Simulation summary

formula, space group, system, method, remark, result, experiment
orthorhombic Cu2SiS3, "Imm2, no. 44", using the Cu2GeS3 cell parameters, HSEsol, -, "theoretical direct gap E_g,dir 1.080 eV", unstrained Cu2SiS3 (Cc): band gap 2.56 eV (powder)
CdHgZn2Te4, Cm, +1% uniaxial strain along [100], r2SCAN, without LO-TO splitting, ω_max(Γ) 172 cm⁻¹, -
rhombohedral Zn6CdS7, "R3m, no. 160", sheared by +1.8% between the [11-20] and [0001] axes, PBEsol, -, lowest q = 0 optical phonon frequency ν_opt (minus sign if imaginary) 31.38 cm⁻¹, -
α-zirconium, "P63/mmc, no. 194", sheared by +1.5% between the [11-20] and [0001] axes, EAM (force field), -, elastic strain energy 0.791 meV/atom; shear component of the stress tensor 0.720 GPa, -
rhombohedral CoNaF6, "R-3, no. 148", -, HSE06, -, maximum local spin moment 1.705 μ_B, -
hexagonal Au2Nb, "P6/mmm, no. 191", -, r2SCAN, without LO-TO splitting, ω_max(Γ) 171 cm⁻¹, -
monoclinic NbTaHf2C4, "P2/m, no. 10", using the Ti2TaNbC4 cell parameters, r2SCAN, -, mean NN distance 2.188 Å; ⟨d⟩ from the Hf site to its 6 NNs 2.224 Å, -
monoclinic Sn2Cd2AsP3, "C2, no. 5", -, mTASK, -, direction-averaged hole mass m_h (harmonic mean) 0.193 m0, -
monoclinic Zn2Pb3SeSTe3, "Cm, no. 8", -, optB88-vdW, doubtful: it includes the strain energy of another functional's geometry, E_f -0.40 eV per atom, -
SiSn, P-6m2, -0.8% biaxial strain in the (0001) plane, r2SCAN, -, cell volume per atom 26.8 Å3/atom, -
rhombohedral PbInTe, "R-3m, no. 166", -, rVV10, -, D(E) averaged from about 0.2 eV below to about 0.2 eV above E_F 0.244 states/eV per atom; polycrystalline shear modulus in the Voigt-Reuss-Hill approximation 7.84 GPa; modulus of elasticity (Hill average) 21.20 GPa; second-order elastic constant C11 32.86 GPa; second-order elastic constant C12 17.36 GPa; second-order elastic constant C13 19.31 GPa, -
monoclinic TiHfTe4, "P2/m, no. 10", under 1.5 GPa pressure, r2SCAN+rVV10, -, cell volume per atom 27.7 Å3/atom, -